DFT results

Calculations on GdAg2In in Fm-3m with HSE06 yield a theoretical bandgap energy of 0.00 eV.

Calculations on tetragonal PdRhP in P4/nmm, #129 with SCAN+rVV10 yield a theoretical bandgap energy of 0.00 eV.

Calculations on bcc Nb with BEEF-vdW yield a theoretical bandgap energy of 0.00 eV. When it is measured, the band gap is 0 eV (a metal, no gap).

Calculations on HfTaS3Se in Cm with LDA yield a theoretical bandgap energy of 0.00 eV.

Calculations on TiGe in Cmmm with PBEsol yield a theoretical bandgap energy of 0.00 eV.

With evGW@r²SCAN, we obtain for Ga2Te5 in Cmc21 (-0.8% uniaxial strain along [100]) a theoretical bandgap energy of 1.58 eV. When Ga2Te5 (I4/m) is measured, the smallest direct gap is 1.36 eV (film, optical absorption corrected for scattering).

With HSE06, we obtain for monoclinic Zn2SnCdTe4 in C2, #5 a theoretical bandgap energy of 0.89 eV.

With r²SCAN, we obtain for cubic AlFe7 in Fm-3m, #225 a theoretical bandgap energy of 0.00 eV.

Calculations on trigonal Zn5PbSe2Te4 in P3m1, #156 with TASK yield a theoretical bandgap energy of 0.92 eV.

With rVV10, we obtain for orthorhombic CTe2 in Pbcn, #60 (at p = 1 GPa) a theoretical bandgap energy of 0.28 eV.

Calculations on trigonal Al2TaTi3N2 in P-3m1, #164 (-0.5% uniaxial deformation along [11-20]) with MS1 yield a theoretical bandgap energy of 0.00 eV.

With M06-HF, we obtain for triclinic Zn2Sn4Pb2SeS7 in P1, #1 a theoretical bandgap energy of 5.94 eV.

With evGW@r²SCAN, we obtain for triclinic C8H6F3NO in P-1, #2 (at p = 1.5 GPa) a theoretical bandgap energy of 6.48 eV.

With HSEsol, we obtain for tetragonal Ni6Pd2CoFe3 in P4mm, #99 (ε_biax = +0.5% in the (110) plane) a theoretical bandgap energy of 0.00 eV.

Calculations on rhombohedral YLaO3 in R-3, #148 with PBEsol yield a theoretical bandgap energy of 3.94 eV.

With HSE06, we obtain for Cs3RhF6 in C2/m (-2% uniaxial strain along [010]) a theoretical bandgap energy of 4.65 eV.